SG4 gives ZnSnAsSb (Cc) a mean atomic volume of 27.8 A^3/atom.

PET-OMat-S (machine-learned potential) gives GaBiS2 (R-3m) a mean atomic volume of 24.3 A^3/atom.

r²SCAN predicts that TiNbMn4 intermetallic (P-3m1, no. 164) (remark: doubtful: the cells may be in different spin or electronic states, so their differences needn't come from the stated change) has a mean atomic volume of 12.6 A^3/atom.

r²SCAN predicts that rhombohedral LaAlO3 (R-3c, no. 167) has a mean atomic volume of 10.9 A^3/atom. In experiments on LaAlO3 (R-3c), the volume is 10.85 Å³/atom (diffraction).

MACE-MPA-0 (machine-learned potential) predicts that the sodium beryllium zinc phosphide NaBeZn3P3 (Cm, no. 8) has a mean atomic volume of 18.4 A^3/atom.

PET-OMat-S (machine-learned potential) gives IrNi6Cu3Ag2 intermetallic (Immm, no. 71) a mean atomic volume of 12.5 A^3/atom.

HISS gives BaSrPdAg intermetallic (C2, no. 5) a mean atomic volume of 32.5 A^3/atom.

PBEsol predicts that In2ScAg3 (P4/mmm) has a mean atomic volume of 19.6 A^3/atom.

SevenNet-l3i5 (machine-learned potential) predicts that Y4MnRe5Ni2Si8 (I-42m, no. 121) has a mean atomic volume of 16.7 A^3/atom.

PET-OMat-S (machine-learned potential) gives ScRuPtSn intermetallic (I-4m2, no. 119) a mean atomic volume of 17.1 A^3/atom.

EAM (force field) predicts that PdNiCu2 intermetallic (R-3m, no. 166) has a mean atomic volume of 12.6 A^3/atom.

r²SCAN predicts that Cs2Al2P2S (C2/m, no. 12) has a mean atomic volume of 28.0 A^3/atom.

PET-OMAD-S (machine-learned potential) predicts that W3IrPtAl3 intermetallic (P3, no. 143) has a mean atomic volume of 14.9 A^3/atom.

rVV10 gives the lithium iridium iodide Li2IrI6 (P-31m, no. 162) a mean atomic volume of 31.6 A^3/atom.

r2SCAN+D3(BJ)-ATM gives the tantalum rhodium phosphide TaRhP (Pnma, no. 62) a mean atomic volume of 14.0 A^3/atom.

r²SCAN predicts that the magnesium nickel arsenide MgNi6As4 (P-6m2, no. 187) has a mean atomic volume of 13.3 A^3/atom.

r²SCAN gives Sc3Ru2Cu intermetallic (P4/mmm, no. 123) a mean atomic volume of 16.6 A^3/atom.

PBEsol predicts that Al4AsPSb2 (C2, no. 5) has a mean atomic volume of 25.2 A^3/atom.

r²SCAN gives wolframite-type MgMoO4 (P2/c) a mean atomic volume of 10.9 A^3/atom. When MgMoO4 (C2/m) is measured, the volume is 13.23 Å³/atom (293 K, diffraction).

r²SCAN predicts that GaBiV2O8 (P-1) has a mean atomic volume of 11.7 A^3/atom.

SOGGA11 gives Hg8MgCdSe8Te2 (C2, no. 5) a mean atomic volume of 33.3 A^3/atom.

HSE06 gives Zn4S3Te (R3m, no. 160) a mean atomic volume of 22.1 A^3/atom.

r²SCAN predicts that the sodium chromium selenide NaCrSe2 (R3m, no. 160) has a mean atomic volume of 21.0 A^3/atom. As measured, NaCrSe2 (R-3m) has a volume of 20.50 Å³/atom (300 K, diffraction).

HSE06 predicts that Y4Bi3PS4 (I-42m, no. 121) has a mean atomic volume of 23.7 A^3/atom.